Calculated properties

crystal  symmetry  system  lab value  theory  remark  result
monoclinic ZnPb2O2Cl2  C2/m  -  -  r2SCAN  -  hole mass (harmonic mean over directions) 1.073 m_e
rhombohedral Au2BaSi  R3m  -  -  r2SCAN  -  formation energy -0.4 eV/atom
orthorhombic Ag2CdMgCs2S4  C222  -  -  AM05  doubtful: it includes the strain energy of another functional's geometry  formation energy -0.9 eV/atom
tetragonal CuFeAg2P2O8  P-4  under uniaxial strain of +3% in the [001] direction  -  revPBE0  doubtful: it relaxed to a cell whose proportions differ from the given one's by over 8%  largest spin moment on one atom 3.552 μB; energy relative to the unstrained cell 0.787 meV/atom; uniaxial stress, positive in tension 0.587 GPa
orthorhombic Si3GeC2  Cmc2_1  +1% uniaxial deformation along [100], cell otherwise fixed  -  GLLB-SC  -  electron effective mass 0.33 m_e
In4BNSb4  R3m  -  -  PET-OMat-S (machine-learned potential)  -  formation energy 0.3 eV/atom
hexagonal V3Hf3GeSi2  P-62m  -  -  r2SCAN  -  transverse speed of sound in a polycrystal 3.345 km/s; elastic Debye temperature 433.8 K
orthorhombic SnO (stannous oxide)  Pmn2_1  -  SnO (P4/nmm): volume 18.13 Å³/atom (296 K, diffraction)  r²SCAN+rVV10  -  volume 19 Å³/atom
cubic Ru3Si  Fm-3m  -  -  LDA  -  volume 13 Å³/atom
anatase-type stannic oxide  I4_1/amd  -  -  PBEsol  -  energy relative to the Pbcn structure 59.14 meV/atom
tetragonal InPd7  I4/mmm  -4.5% uniaxial deformation along [001], cell otherwise fixed  -  r2SCAN  -  density of states within about 0.2 eV of the Fermi level 1.131 states/eV per atom; uniaxial stress, positive in tension -10.75 GPa
monoclinic Zr2AuAg3K4S8  C2  +1.6% uniaxial deformation along [001], cell otherwise fixed  -  HSE06  -  calculated band gap 2.6 eV
CrPd3  I4/mmm  -2.4% biaxial strain in the (001) plane  -  WC  -  density of states within about 0.2 eV of the Fermi level 1.252 states/eV per atom; spin polarisation near the Fermi level 55.67 %; largest spin moment on one atom 2.583 μB
tetragonal In3CuSr  I4mm  -  -  SevenNet-0 (machine-learned potential)  -  volume 26 Å³/atom
Ba2ScNbO6  Amm2  -  -  PBEsol  -  lattice constant a 8.207 Å; lattice constant b 5.812 Å; lattice constant c 5.828 Å; density 6.075 g/cm³; mean distance to the nearest neighbour 2.131 Å; shortest distance from Ba to its first shell of neighbours 2.768 Å
Ga5AlSb3As3  P3m1  -  -  PET-OMAD-S (machine-learned potential)  -  bulk modulus 54 GPa
monoclinic C14H8Te2  P2_1/c  -  -  PBEsol+D3(BJ)  doubtful: it includes the strain energy of another functional's geometry  formation energy 0.2 eV/atom
cubic PdSe (palladium(II) selenide)  Fm-3m  -  -  PET-OMat-S (machine-learned potential)  doubtful: it includes the strain energy of another functional's geometry  formation energy -0.2 eV/atom
Fe6CN2  P-31m  at 5 GPa  -  rSCAN  -  density of states within about 0.2 eV of the Fermi level 0.937 states/eV per atom; spin polarisation near the Fermi level -25.91 %; largest spin moment on one atom 2.015 μB
TiTe3  P4/mmm  +2% biaxial strain in the (110) plane, other dimensions held  -  PBEsol  doubtful  energy relative to the unstrained cell 9.966 meV/atom
anti-CdI2-type tantalum hemicarbide  -  -4.5% (10-10) biaxial strain  unstrained Ta2C (P-3m1): volume 13.77 Å³/atom (293 K, diffraction)  r2SCAN  -  volume 13 Å³/atom
trigonal SbS  P-3m1  -  -  LDA  -  formation energy -0.2 eV/atom
Ta3Ir2  P4/mmm  -  -  PET-OMAD-S (machine-learned potential)  -  elastic constant C44 86.43 GPa; Poisson's ratio (Hill average) 0.372; longitudinal speed of sound in a polycrystal 4.220 km/s; transverse speed of sound in a polycrystal 1.905 km/s; elastic Debye temperature 253.1 K
monoclinic CuAg4Ir3  P2/m  -  -  SevenNet-0 (machine-learned potential)  -  formation energy 0.4 eV/atom